[GGA-PBEsol] monoclinic YSc₂In₃S₆ [C2/m] (remark: without LO-TO splitting): maximum zone-center phonon frequency (no LO-TO splitting) = 292 cm-1
[GGA-PBEsol] tetragonal SrMgAg [P4/nmm] (remark: without LO-TO splitting): maximum zone-center phonon frequency (no LO-TO splitting) = 228 cm-1
[r²SCAN] Ti6O [P-31m], -1% biaxial strain in the (11-20) plane (remark: without LO-TO splitting): maximum zone-center phonon frequency (no LO-TO splitting) = 516 cm-1
[r²SCAN] rutile MoO2 [P42/mnm] (remark: without LO-TO splitting): maximum zone-center phonon frequency (no LO-TO splitting) = 604 cm-1 [expt.: MoO2 (monoclinic, P21/c): highest zone-centre phonon 740 cm⁻¹ (film, Raman spectroscopy)]
[r2SCAN+D3(BJ)] triclinic HgGaF₄ [P-1] (remark: without LO-TO splitting): maximum zone-center phonon frequency (no LO-TO splitting) = 584 cm-1
[MACE-MPA-0 (machine-learned potential)] orthorhombic PtTiGeSi [Pmn2₁] (remark: without LO-TO splitting): maximum zone-center phonon frequency (no LO-TO splitting) = 298 cm-1
[PET-OMat-S (machine-learned potential)] tetragonal ordered Ba₀.₈Ca₀.₂Te [I4/mmm], ε_biax = +2.4% in the (110) plane, all other strains zero (remark: without LO-TO splitting): maximum zone-center phonon frequency (no LO-TO splitting) = 144 cm-1
[PET-MAD-S 1.6 (machine-learned potential)] tetragonal HfTa₂W₃C₆ [P4/mmm] (remark: without LO-TO splitting): maximum zone-center phonon frequency (no LO-TO splitting) = 672 cm-1
[PET-OMat-S (machine-learned potential)] orthorhombic Al₅PN₂Sb₂ [Imm2] (remark: without LO-TO splitting): maximum zone-center phonon frequency (no LO-TO splitting) = 573 cm-1
[r²SCAN] triclinic RbScGeBr₃Cl₃ [P1] (remark: without LO-TO splitting): maximum zone-center phonon frequency (no LO-TO splitting) = 301 cm-1
[GGA-PBEsol] tetragonal tungsten monosulfide [I4₁md] (remark: without LO-TO splitting): maximum zone-center phonon frequency (no LO-TO splitting) = 409 cm-1
[GGA-PBEsol] triclinic In₂AlGaS₆ [P1] (remark: without LO-TO splitting): maximum zone-center phonon frequency (no LO-TO splitting) = 479 cm-1
[MACE-MPA-0+D3(BJ) (machine-learned potential)] monoclinic iodine monobromide [P2₁/c] (remark: without LO-TO splitting): maximum zone-center phonon frequency (no LO-TO splitting) = 218 cm-1
[GGA-PBEsol] trigonal YLuZr [P3m1] (remark: without LO-TO splitting): maximum zone-center phonon frequency (no LO-TO splitting) = 142 cm-1
[HSE] orthorhombic sodium thiophosphate [Pmn2₁], cell parameters taken from Ag₃PS₄ (remark: without LO-TO splitting): maximum zone-center phonon frequency (no LO-TO splitting) = 601 cm-1 [expt.: unstrained Na3PS4 (P-421c): highest zone-centre phonon 570 cm⁻¹ (powder, 100 K, Raman)]
[GGA-PBEsol] CsCl-type CoSi [Pm-3m] (remark: without LO-TO splitting): maximum zone-center phonon frequency (no LO-TO splitting) = 279 cm-1 [expt.: CoSi (P213): highest zone-centre phonon 420 cm⁻¹ (single crystal, infrared reflectivity)]
[PET-OMAD-S (machine-learned potential)] tetragonal MgZr₂Ir₃ [P4/mmm] (remark: without LO-TO splitting): maximum zone-center phonon frequency (no LO-TO splitting) = 342 cm-1
[rigid-ion Morse (force field)] ilmenite-type zinc metasilicate, ε_[1-100] = -2.25%, uniaxial (remark: without LO-TO splitting): maximum zone-center phonon frequency (no LO-TO splitting) = 928 cm-1
[PET-OMat-S (machine-learned potential)] Sn5S2SeTe2 [C2/m] (remark: without LO-TO splitting): maximum zone-center phonon frequency (no LO-TO splitting) = 163 cm-1
[rVV10] GaSCl [P21/m], on the lattice of AlSCl (remark: without LO-TO splitting): maximum zone-center phonon frequency (no LO-TO splitting) = 415 cm-1
[HSE] orthorhombic La₂HfZrGe₂ [Immm] (remark: without LO-TO splitting): maximum zone-center phonon frequency (no LO-TO splitting) = 182 cm-1
[r²SCAN] zinc-blende InP [F-43m], -1% biaxial strain in the (110) plane (remark: without LO-TO splitting): maximum zone-center phonon frequency (no LO-TO splitting) = 303 cm-1 [expt.: InP (F-43m): highest zone-centre phonon 304 cm⁻¹ (at room temperature, by Raman scattering, on a single crystal)]
[PET-OMat-S+D3(BJ) (machine-learned potential)] hexagonal LiMgSb [P6₃mc] (remark: without LO-TO splitting): maximum zone-center phonon frequency (no LO-TO splitting) = 275 cm-1
[r²SCAN] MgYCo4 [F-43m] (remark: without LO-TO splitting): maximum zone-center phonon frequency (no LO-TO splitting) = 275 cm-1
[GGA-PBEsol] cubic RhSbSe [P2₁3] (remark: without LO-TO splitting): maximum zone-center phonon frequency (no LO-TO splitting) = 246 cm-1
[GGA-PBEsol] tetragonal CdHg₂SnTe₄ [I-4], cell parameters taken from CdHg₂ZnTe₄ (remark: without LO-TO splitting): maximum zone-center phonon frequency (no LO-TO splitting) = 174 cm-1
[PBEsol0] rhombohedral In₄AlPAs₄ [R3m] (remark: without LO-TO splitting): maximum zone-center phonon frequency (no LO-TO splitting) = 373 cm-1
[PET-MAD-S 1.6 (machine-learned potential)] ZrPdGeSi [Pmn21] (remark: without LO-TO splitting): maximum zone-center phonon frequency (no LO-TO splitting) = 322 cm-1
[optPBE-vdW] alpha-magnesium chloride [R-3m] (remark: without LO-TO splitting): maximum zone-center phonon frequency (no LO-TO splitting) = 337 cm-1
[PET-OMat-S (machine-learned potential)] monoclinic Ag₃CuIn₂ [Pm], +0.75% [001]/[010] shear strain (remark: without LO-TO splitting): maximum zone-center phonon frequency (no LO-TO splitting) = 162 cm-1
[r2SCAN+D4] CsK2AsO4 [I-42m], at 2.5 GPa (remark: without LO-TO splitting): maximum zone-center phonon frequency (no LO-TO splitting) = 808 cm-1
[r²SCAN] tetragonal MgPb₂ZnSe₄ [P-42m], cell parameters taken from MgCd₂ZnSe₄ (remark: without LO-TO splitting): maximum zone-center phonon frequency (no LO-TO splitting) = 347 cm-1